Within DFT (PBEsol), La3Pd4Ge4 (Immm) is found to have a volume of 21 Å³ per atom. Within r²SCANh, LiLuO₈W₂ (P2/c) is found to have a volume of 11 Å³ per atom. NaCl-type caesium hydride was studied in r2SCAN meta-GGA, where its volume equals 33 Å³ per atom. In the lab, CsH (Fm-3m) shows a volume of 32.40 Å³/atom (diffraction). Within r2SCAN meta-GGA, Fe₃Ta (P6₃/mmc) is found to have a volume of 13 Å³ per atom. ZnBeGe2N4 (P-42m) was studied in r²SCAN+rVV10, where its volume equals 10 Å³ per atom. Within r2SCAN meta-GGA, C₂NV₄ (C2/c) is found to have a volume of 10 Å³ per atom. Within r2SCAN meta-GGA, As₂Cs₂OTi₂ (C2/m) is found to have a volume of 28 Å³ per atom. Within r2SCAN meta-GGA, La₂O₅Se (Cmc2₁) is found to have a volume of 16 Å³ per atom. Within r2SCAN meta-GGA, FeN₂Sr₂ (I4/mmm) is found to have a volume of 19 Å³ per atom. HgO₆Ta₂ (P4₂/mnm) was studied in r2SCAN meta-GGA, where its volume equals 13 Å³ per atom. Within r2SCAN meta-GGA, LiNb₃O₁₀Sr₂ (I-4m2) is found to have a volume of 13 Å³ per atom. Within DFT (PBE), Hg₂UZn₂ (I4/mmm) is found to have a volume of 22 Å³ per atom. Within DFT (PBE), B₃GdTa (P2₁/m) is found to have a volume of 12 Å³ per atom. Cs2NaBiI6 (Fm-3m) was studied in r²SCAN+rVV10, where its volume equals 45 Å³ per atom. Within r2SCAN meta-GGA, BC₃N₃Sr₂ (R3m) is found to have a volume of 17 Å³ per atom. CoGeO3 (R-3) was studied in r2SCAN meta-GGA, where its volume equals 10 Å³ per atom. Measurements on CoGeO3 (C2/c) find a volume of 11.11 Å³/atom (diffraction). Within r²SCAN+rVV10, LiMn2Zn2P3 (Imm2) is found to have a volume of 17 Å³ per atom. Ba2Mg(CO3)2(C2O4) (P-1) was studied in PBE0, where its volume equals 13 Å³ per atom. B₂Os₂Sc (Fddd) (non-spin-polarized) was studied in r2SCAN meta-GGA, where its volume equals 14 Å³ per atom. Within r²SCAN+rVV10, Ra2HgBi2 (Ibam) is found to have a volume of 42 Å³ per atom. Rb2Tl4O7 (P-31m) was studied in r2SCAN meta-GGA, where its volume equals 17 Å³ per atom. Within HSEsol, Rb₃S₄Ta (I-43m) is found to have a volume of 32 Å³ per atom. Ba₂C₆CdN₆ (P-3m1) was studied in r2SCAN meta-GGA, where its volume equals 19 Å³ per atom. aluminum oxide bromide (Pmmn) was studied in HSE06+D3, where its volume equals 16 Å³ per atom.